{"formula": "Bi3As5", "sg": "#160", "xc": "MACE-MPA-0 (machine-learned potential)", "remark": "doubtful: it relaxed to a cell whose proportions differ from the given one's by over 8%", "shear modulus (Hill average) [GPa]": 13.46, "Young's modulus (Hill average) [GPa]": 36.31, "elastic constant C11 [GPa]": 72.85, "elastic constant C12 [GPa]": 30.94, "elastic constant C13 [GPa]": 32.36, "elastic constant C33 [GPa]": 40.99}
{"formula": "MnFeGa2F10", "sg": "#12", "xc": "MACE-MPA-0 (machine-learned potential)", "shear modulus (Hill average) [GPa]": 38.76, "Young's modulus (Hill average) [GPa]": 101.0}
{"formula": "ordered Hf0.5Zr0.5WCr", "sg": "#44", "xc": "SevenNet-0 (machine-learned potential)", "shear modulus (Hill average) [GPa]": 42.36, "Young's modulus (Hill average) [GPa]": 118.6, "Poisson's ratio (Hill average)": 0.400, "longitudinal speed of sound in a polycrystal [km/s]": 4.580, "transverse speed of sound in a polycrystal [km/s]": 1.869, "elastic Debye temperature [K]": 245.3}
{"formula": "MgGeN2", "sg": "P3m1", "xc": "PET-OMat-S (machine-learned potential)", "shear modulus (Hill average) [GPa]": 71.12, "Young's modulus (Hill average) [GPa]": 179.5, "elastic constant C11 [GPa]": 229.1, "elastic constant C12 [GPa]": 91.25, "elastic constant C13 [GPa]": 51.41, "elastic constant C33 [GPa]": 286.8}
{"formula": "LuTaO4", "sg": "#4", "xc": "MACE-MPA-0 (machine-learned potential)", "shear modulus (Hill average) [GPa]": 90.99, "Young's modulus (Hill average) [GPa]": 235.6, "Poisson's ratio (Hill average)": 0.294, "longitudinal speed of sound in a polycrystal [km/s]": 5.639, "transverse speed of sound in a polycrystal [km/s]": 3.044, "elastic Debye temperature [K]": 443.9}
{"formula": "PbSi5N8", "sg": "#166", "xc": "GFN1-xTB (tight binding)", "shear modulus (Hill average) [GPa]": 157.1, "Young's modulus (Hill average) [GPa]": 377.2, "elastic constant C11 [GPa]": 422.2, "elastic constant C12 [GPa]": 97.30, "elastic constant C13 [GPa]": 106.4}
{"formula": "Ti3InN4", "sg": "Pm-3m", "xc": "PET-OMat-S (machine-learned potential)", "shear modulus (Hill average) [GPa]": 121.7, "Young's modulus (Hill average) [GPa]": 310.6, "elastic constant C11 [GPa]": 407.6, "elastic constant C12 [GPa]": 142.8, "elastic constant C44 [GPa]": 115.1}
{"formula": "wurtzite HgTe", "xc": "r2SCAN meta-GGA", "shear modulus (Hill average) [GPa]": 13.34, "Young's modulus (Hill average) [GPa]": 35.99, "elastic constant C11 [GPa]": 58.58, "elastic constant C12 [GPa]": 33.84, "elastic constant C13 [GPa]": 25.34, "elastic constant C33 [GPa]": 70.97, "observed": "HgTe (F-43m): shear modulus = 14.7 GPa, Young's modulus = 39.4 GPa (290 K, Hill average from single-crystal stiffnesses)"}
{"formula": "YScInN3", "sg": "Imm2", "xc": "PET-OMat-S (machine-learned potential)", "shear modulus (Hill average) [GPa]": 93.79, "Young's modulus (Hill average) [GPa]": 235.7, "Poisson's ratio (Hill average)": 0.256, "longitudinal speed of sound in a polycrystal [km/s]": 6.835, "transverse speed of sound in a polycrystal [km/s]": 3.913, "elastic Debye temperature [K]": 548.6}
{"formula": "zincblende ZnS", "sg": "#216", "xc": "PET-OMAD-S (machine-learned potential)", "shear modulus (Hill average) [GPa]": 33.32, "Young's modulus (Hill average) [GPa]": 87.18, "elastic constant C11 [GPa]": 102.3, "elastic constant C12 [GPa]": 62.50, "elastic constant C44 [GPa]": 47.03, "observed": "shear modulus = 31.5 GPa (sphalerite, 298 K, isotropic average), Young's modulus = 74.5 GPa (zinc blende), C11 = 104.62 GPa (cubic, single crystal, 298 K, constant E), C12 = 65 GPa (sphalerite, single crystal, 298 K), C44 = 46.1 GPa (cubic, 293 K)"}
{"formula": "MnFePd3Ni3", "sg": "#10", "xc": "MACE-MPA-0 (machine-learned potential)", "shear modulus (Hill average) [GPa]": 75.08, "Young's modulus (Hill average) [GPa]": 195.9, "Poisson's ratio (Hill average)": 0.305, "longitudinal speed of sound in a polycrystal [km/s]": 5.306, "transverse speed of sound in a polycrystal [km/s]": 2.813, "elastic Debye temperature [K]": 395.4}
{"formula": "FePd", "sg": "#221", "xc": "EAM (force field)", "remark": "not the ground state", "shear modulus (Hill average) [GPa]": 42.67, "Young's modulus (Hill average) [GPa]": 118.1, "elastic constant C11 [GPa]": 186.6, "elastic constant C12 [GPa]": 162.0, "elastic constant C44 [GPa]": 91.27}
{"formula": "BeHg2S2Se", "sg": "#156", "xc": "MACE-MPA-0 (machine-learned potential)", "shear modulus (Hill average) [GPa]": 13.86, "Young's modulus (Hill average) [GPa]": 38.17, "elastic constant C11 [GPa]": 61.75, "elastic constant C12 [GPa]": 38.45, "elastic constant C13 [GPa]": 39.25, "elastic constant C33 [GPa]": 132.0}
{"formula": "MgBe2P2", "sg": "#164", "xc": "rSCAN", "shear modulus (Hill average) [GPa]": 64.98, "Young's modulus (Hill average) [GPa]": 158.7, "elastic constant C11 [GPa]": 210.8, "elastic constant C12 [GPa]": 44.50, "elastic constant C13 [GPa]": 37.63}
{"formula": "In3P2Sb", "sg": "#156", "xc": "PET-OMat-S (machine-learned potential)", "shear modulus (Hill average) [GPa]": 24.04, "Young's modulus (Hill average) [GPa]": 61.59, "elastic constant C11 [GPa]": 79.89, "elastic constant C12 [GPa]": 29.77, "elastic constant C13 [GPa]": 27.38, "elastic constant C33 [GPa]": 93.54}
{"formula": "antiperovskite Sc3InC", "sg": "#221", "xc": "DFT (PBEsol)", "shear modulus (Hill average) [GPa]": 87.77, "Young's modulus (Hill average) [GPa]": 206.2, "elastic constant C11 [GPa]": 230.7, "elastic constant C12 [GPa]": 42.94, "elastic constant C44 [GPa]": 83.91, "Poisson's ratio (Hill average)": 0.174}
{"formula": "AgCu2Sn", "sg": "#225", "xc": "PET-MAD-S 1.6 (machine-learned potential)", "shear modulus (Hill average) [GPa]": 24.82, "Young's modulus (Hill average) [GPa]": 68.98, "elastic constant C11 [GPa]": 111.5, "elastic constant C12 [GPa]": 100.4, "elastic constant C44 [GPa]": 58.69, "Poisson's ratio (Hill average)": 0.390}
{"formula": "ordered Mg0.25Cd0.5Hg0.25Se", "sg": "#8", "xc": "SevenNet-l3i5+D3(BJ) (machine-learned potential)", "shear modulus (Hill average) [GPa]": 12.32, "Young's modulus (Hill average) [GPa]": 34.07, "Poisson's ratio (Hill average)": 0.382, "longitudinal speed of sound in a polycrystal [km/s]": 3.389, "transverse speed of sound in a polycrystal [km/s]": 1.481, "elastic Debye temperature [K]": 163.4}
{"formula": "diamond (C)", "xc": "DFT-LDA", "shear modulus (Hill average) [GPa]": 547.1, "Young's modulus (Hill average) [GPa]": 1184, "elastic constant C11 [GPa]": 1112, "elastic constant C12 [GPa]": 152.1, "elastic constant C44 [GPa]": 597.2, "observed": "shear modulus = 535 GPa (diamond, isotropic average), Young's modulus = 1000 GPa (diamond), C11 = 1076.4 GPa (cubic, 298 K), C12 = 125 GPa (diamond, single crystal, 298 K, adiabatic), C44 = 575.8 GPa (diamond, single crystal, 298 K)"}
{"formula": "ordered SnTe0.5S0.5", "sg": "#123", "xc": "SevenNet-l3i5 (machine-learned potential)", "shear modulus (Hill average) [GPa]": 20.71, "Young's modulus (Hill average) [GPa]": 54.14, "elastic constant C11 [GPa]": 73.99, "elastic constant C12 [GPa]": 49.63, "elastic constant C13 [GPa]": 16.59, "elastic constant C33 [GPa]": 108.0}
{"formula": "Ca2PbSnO6", "sg": "#12", "xc": "MACE-MPA-0 (machine-learned potential)", "shear modulus (Hill average) [GPa]": 58.29, "Young's modulus (Hill average) [GPa]": 153.0}
{"formula": "zinc-blende InSb", "sg": "F-43m", "xc": "DFT (PBE)", "shear modulus (Hill average) [GPa]": 20.22, "Young's modulus (Hill average) [GPa]": 51.50, "elastic constant C11 [GPa]": 56.29, "elastic constant C12 [GPa]": 28.67, "elastic constant C44 [GPa]": 26.11, "Poisson's ratio (Hill average)": 0.273, "observed": "shear modulus = 22.1 GPa (isotropic average of measured elastic constants), Young's modulus = 61.9 GPa (zincblende, isotropic polycrystal average), C11 = 67.2 GPa (single crystal, 298 K, adiabatic), C12 = 36.5 GPa (cubic), C44 = 30.2 GPa (cubic ZnS structure), Poisson's ratio = 0.27 (sphalerite)"}
{"formula": "rocksalt SnS", "xc": "PET-MAD-S 1.6 (machine-learned potential)", "shear modulus (Hill average) [GPa]": 28.00, "Young's modulus (Hill average) [GPa]": 72.01, "energy relative to the Pnma structure [meV/atom]": 82.22, "Poisson's ratio (Hill average)": 0.286, "longitudinal speed of sound in a polycrystal [km/s]": 4.296, "transverse speed of sound in a polycrystal [km/s]": 2.352, "observed": "SnS (Pnma): shear modulus = 23.1 GPa (at room temperature, from the speeds of sound, on a sintered polycrystal), Young's modulus = 39.6 GPa (ultrasonic pulse echo), Poisson's ratio = 0.37 (ultrasonic pulse echo), longitudinal speed of sound = 3715 m/s (ultrasonic pulse echo), transverse speed of sound = 1.701 km/s (ultrasonic pulse echo)"}
{"formula": "MnVNP", "sg": "Cc", "xc": "MACE-MPA-0 (machine-learned potential)", "shear modulus (Hill average) [GPa]": 45.19, "Young's modulus (Hill average) [GPa]": 121.1}